formula, symmetry, system, observed, functional, remark, largest spin moment on one atom [μB]
Ag2Cu2TeO6, -, "film with its surfaces parallel to the (010) planes, thickness: approx. 9 Å, indexing: ordered cell", -, HSE06, not the ground state, 0.738
tetragonal Fr2VOF5, I4mm, "substitutional N impurity at the O site (N_O), on 1 of 4 sublattice sites", -, r2SCAN, "doubtful: the run may have ended in a false, metastable or unconverged electronic or spin state", 0.779
MnSn4Te5, I4, "(110) surface, 6.9 Å film", -, r2SCAN, not the ground state, 4.528
orthorhombic LiVF4(010) surface, Cmmm, 10.0 Å slab, -, r2SCAN, -, 1.874
orthorhombic Cs3ReO4, Imm2, "substitutional As impurity at the O site (As_O) (5-fold site), with 6.25% arsenic", -, HSEsol, "doubtful: differences from other cells or methods may come from unequal k-meshes, smearings or other settings", 0.378
monoclinic nickel metaborate (NiB2O4), C2/c, -, -, optB88-vdW, not the ground state, 1.610
defect chalcopyrite manganese gallium selenide, -, -, "ordered moment = 4.8 μB (for Mn, neutron powder diffraction at 4.2 and 3 K)", r2SCAN, -, 4.436
MgCrF6, R-3, -, -, r2SCAN+rVV10, -, 1.728